Computed values

With DFT-r2SCAN, we obtain for AlGaAs2O8 in P-1 a bulk modulus of 240 GPa.
Calculations on mercury zirconium nitride (HgZr4N3) in P63/mmc with DFT-PBEsol yield a bulk modulus of 192 GPa.
Calculations on SnSi4 in I41/a with r²SCAN+rVV10 yield a bulk modulus of 84 GPa.
Calculations on lithium silver arsenide (Li2AgAs) in Cmcm with r²SCAN+rVV10 yield a bulk modulus of 41 GPa.
With r²SCAN+rVV10, we obtain for AgC2O2 in P21/c a bulk modulus of 43 GPa.
Calculations on Bi3K4SbO12 in R3 with DFT-r2SCAN yield a bulk modulus of 70 GPa.
With DFT-PBEsol, we obtain for NbSbO5 in P21/c a bulk modulus of 120 GPa.
Calculations on barium vanadium selenide (Ba3VSe5) in I4/mcm with r²SCAN+rVV10 yield a bulk modulus of 39 GPa.
With DFT-r2SCAN, we obtain for Li2HfAl intermetallic in F-43m a bulk modulus of 56 GPa.
With r²SCAN+U, we obtain for NiAl2GeO6 in R3 a bulk modulus of 239 GPa.
With DFT-r2SCAN, we obtain for calcium platinum oxide (CaPt3O4) in Pm-3n a bulk modulus of 208 GPa.
With DFT-r2SCAN, we obtain for V5Mn4Fe intermetallic in R-3m a bulk modulus of 93 GPa.
Calculations on titanium tantalum tungsten carbide (Ti3TaW2C6) in P63mc with DFT-r2SCAN yield a bulk modulus of 318 GPa.
Calculations on Al2Hf2O7 in Fd-3m with DFT-PBEsol yield a bulk modulus of 244 GPa.
With r²SCAN+rVV10, we obtain for barium magnesium oxide (BaMgO2) in P3121 a bulk modulus of 89 GPa.
Calculations on L12 Rh3Ta with DFT-r2SCAN yield a bulk modulus of 287 GPa.
With DFT-r2SCAN, we obtain for AlGe14As in R3m a bulk modulus of 70 GPa.
Calculations on indium gallium arsenide (In2GaAs3) in P3m1 with DFT-r2SCAN yield a bulk modulus of 61 GPa.
With r²SCAN+rVV10, we obtain for Al3CaRbSi5O16 in P-1 a bulk modulus of 67 GPa.
With DFT-r2SCAN, we obtain for molybdenum rhodium silicide (MoRhSi2) in P21 a bulk modulus of 203 GPa.
Calculations on magnesium indium nitride (Mg2InN) in P63/mmc with DFT-r2SCAN yield a bulk modulus of 66 GPa.
With DFT-r2SCAN, we obtain for tantalum tungsten silicide (Ta3WSi2) in Fmm2 a bulk modulus of 244 GPa.
Calculations on TiB2 in I41/amd with DFT-PBEsol yield a bulk modulus of 272 GPa. As measured, TiB2 (P6/mmm) has a bulk modulus of 250 GPa (single crystal, 300 K, rectangular parallelepiped resonance).
Calculations on yttrium copper technetium oxide (Y7Cu16TcO32) in C2 with r²SCAN+U yield a bulk modulus of 179 GPa.